Simulation summary

Q: What does DFT-r2SCAN give for the potassium lithium oxide K2Li4O3 (I4/mmm)?
A: The volume is 11.4 Å³/atom.

Q: What does DFT-r2SCAN give for the nickel tin germanide NiSnGe (R-3m)?
A: The volume is 17.7 Å³/atom.

Task: estimate the DFT-PBE result for the calcium zirconium niobium nitride CaZrNb2N4 (R-3m).
Answer: volume 11.8 Å³/atom

Task: estimate the r2SCAN+rVV10 result for Rb3Au3Sb2 (R-3m).
Answer: volume 32.2 Å³/atom
In the lab, Rb3Au3Sb2 (R-3m) shows a volume of 32.49 Å³/atom (diffraction).

Task: estimate the r2SCAN+rVV10 result for the gold gallium oxide AuGaO2 (P63/mmc).
Answer: volume 11.9 Å³/atom

Task: estimate the r2SCAN+rVV10 result for the barium niobium oxide Ba2NbO4 (I4/mmm) (no spin).
Answer: volume 15.9 Å³/atom

Task: estimate the r2SCAN+rVV10 result for Hg3Te2Br2 (I213).
Answer: volume 31.4 Å³/atom
In experiments on it, the volume is 31.01 Å³/atom (diffraction).

Q: What does r2SCAN+rVV10 give for the cesium strontium aluminum germanide CsSrAl5Ge (P4/nmm)?
A: The volume is 24.6 Å³/atom.